GaAlCoY [#36]
functional: DFT-PBEsol
atomic volume: 17 Å^3/atom

Li2Ti3VO8 [P4332]
functional: DFT-PBEsol
remark: not the ground state
atomic volume: 10 Å^3/atom

MoTa6 [#139], -1.5% biaxial strain in the (110) plane
functional: EAM (force field)
atomic volume: 17 Å^3/atom

Sn2AgAuPd [#156]
functional: PET-OMat-S (machine-learned potential)
atomic volume: 21 Å^3/atom

Cu2Gd [#74], -1.5% biaxial strain in the (001) plane
functional: DFT (r2SCAN)
atomic volume: 18 Å^3/atom

Ni2Cu3 [Immm], -1% biaxial strain in the (100) plane
functional: MEAM (force field)
atomic volume: 11 Å^3/atom

D022 Pd3Nb, at 2 GPa
functional: PET-MAD-S 1.6 (machine-learned potential)
atomic volume: 15 Å^3/atom
experimental value: Pd3Nb (I4/mmm) at ambient pressure: volume = 15.01 Å³/atom (diffraction)

AgScCa2S4 [#10]
functional: DFT (r2SCAN)
atomic volume: 21 Å^3/atom

Pt2Mo [#71], at 4 GPa
functional: DFT-PBEsol
atomic volume: 15 Å^3/atom
experimental value: Pt2Mo (Immm) at ambient pressure: volume = 15.06 Å³/atom (diffraction)

SbNS2Cl6 [#71], at 6 GPa
functional: PET-OMat-S+D3(BJ) (machine-learned potential)
atomic volume: 21 Å^3/atom
experimental value: SbNS2Cl6 (Immm) at ambient pressure: volume = 26.22 Å³/atom (diffraction)

GeCl2Br2 [#15], at 3 GPa
functional: PBEsol+D3
atomic volume: 25 Å^3/atom

Hf4CN [#109]
functional: SevenNet-0 (machine-learned potential)
atomic volume: 16 Å^3/atom

manganese aluminum [#221], -0.75% uniaxial strain along [111]
functional: TM
atomic volume: 12 Å^3/atom

SrCaNI [P-6m2], P3m1 order with 0% unlike pairs
functional: hybrid DFT (HSE06)
atomic volume: 25 Å^3/atom

double perovskite YBa2SbO6
functional: DFT (r2SCAN)
atomic volume: 15 Å^3/atom

FeCaPbN2 [#12]
functional: PET-OMat-S (machine-learned potential)
atomic volume: 17 Å^3/atom

AuBiTe [C2/c]
functional: r2SCAN+D3(BJ)-ATM
atomic volume: 29 Å^3/atom

Co3Mo [#123]
functional: vdW-DF2
atomic volume: 13 Å^3/atom
experimental value: Co3Mo (P63/mmc): volume = 11.69 Å³/atom (diffraction)

Sn3Ge2Si7 [#156], +1% biaxial strain in the (11-20) plane
functional: r2SCAN+SOC
atomic volume: 24 Å^3/atom

Ti6Y2N [P-3m1]
functional: DFT (r2SCAN)
atomic volume: 19 Å^3/atom

CoNb2 [#164], -1% biaxial strain in the (0001) plane
functional: SevenNet-0 (machine-learned potential)
atomic volume: 16 Å^3/atom

Sn2Si5C [I-4], +2.4% biaxial strain in the (001) plane
functional: vdW-DF-cx
atomic volume: 21 Å^3/atom

carbon dioxide [#60]
functional: HSE06+D3
atomic volume: 16 Å^3/atom
experimental value: CO2 (Pa-3): volume = 14.82 Å³/atom (150 K, diffraction)

Al6Ni5 [#71], +2% biaxial strain in the (001) plane
functional: PET-OMat-S (machine-learned potential)
atomic volume: 13 Å^3/atom

SnCd3Se4 [I4/mmm]
functional: PET-OMat-S (machine-learned potential)
atomic volume: 25 Å^3/atom

GaCo3 [#63], no spin
functional: DFT (r2SCAN)
atomic volume: 11 Å^3/atom

Cu2ZnGeTe4 [I-4]
functional: vdW-DF
atomic volume: 31 Å^3/atom

Cd5ZnHg6Se4Te8 [#42]
functional: DFT (r2SCAN)
atomic volume: 33 Å^3/atom

ordered Sn0.5Ge0.5Se0.125S0.125Te0.75 [#2]
functional: DFT (r2SCAN)
atomic volume: 28 Å^3/atom

lithium cesium tungstate [#82]
functional: DFT (r2SCAN)
atomic volume: 22 Å^3/atom

InSc6YN8 [#12], +2% biaxial strain in the (001) plane
functional: SevenNet-0 (machine-learned potential)
atomic volume: 12 Å^3/atom

TiCuFeAl [F-43m]
functional: WC
atomic volume: 13 Å^3/atom